{"formula": "barium monoselenide (BaSe)", "sg": "R3m, No. 160", "xc": "AM05", "atomic volume [A^3/atom]": 35.6, "experiment": "BaSe (Fm-3m): volume 35.94 Å³/atom (diffraction)"}
{"formula": "VSn", "sg": "R-3m", "xc": "r2SCAN", "ΔE_f [eV atom⁻¹]": 0.35}
{"formula": "BaRhPO6", "sg": "P312, No. 149", "xc": "PBEsol", "C44 [GPa]": 38.12, "highest spin moment of any atom [Bohr magnetons]": 0.864, "Poisson's ratio (Voigt–Reuss–Hill average)": 0.327, "polycrystalline longitudinal sound velocity [km s⁻¹]": 5.957, "transverse elastic wave velocity in the polycrystal [km s⁻¹]": 3.023, "θ_D^el [K]": 426.0}
{"formula": "LiCuInAlTe4", "sg": "I-4, No. 82", "xc": "HSE12", "atomic volume [A^3/atom]": 30.0}